DFT results

TiRu2NbO8 in #65 was studied in HSE06, where its largest spin moment on one atom equals 0.950 μB.

A S-for-Se substitution (S_Se) in ThOSe in #129 (sublattice concentration 1/8) was studied in PBE0, where its calculated widest gap near the Fermi level equals 2.401 eV and its calculated gap between filled and empty levels equals 2.401 eV. As measured, undoped ThOSe (P4/nmm) has a band gap of 1.65 eV (single crystal, single-crystal optical absorption).

Rb2PtCl3Br3 in #160 was studied in r2SCAN+D3(BJ) (remark: doubtful), where its hole mass (harmonic mean over directions) equals 1.532 m_e.

WCrO6 in #103 was studied in SevenNet-l3i5 (machine-learned potential), where its highest zone-centre vibration of the computed cell equals 1153 cm⁻¹.

Within r2SCAN, a N-for-O substitution (N_O) in wurtzite MgO in #186 (doped with 6.25% nitrogen) is found to have a net spin moment of the cell of 1 μB and a largest spin moment on one atom of 0.616 μB.

Within LDA, 3C-SiC in #216 (remark: doubtful: it includes the strain energy of another functional's geometry) is found to have a formation energy of -0.24 eV per atom. Experimentally, it has a formation enthalpy of -64 kJ/mol (3C).

Within PET-OMAD-S+D3(BJ) (machine-learned potential), BiSbSTe2 in #12 is found to have a lowest optical phonon at the zone centre (negative if imaginary) of 46.61 cm⁻¹.

Within PBE, a C-for-N substitution (C_N) (site 1 of 2) in β-Si3N4 (sublattice concentration 1/16) is found to have a net spin moment of the cell of 1 μB and a largest spin moment on one atom of 0.383 μB.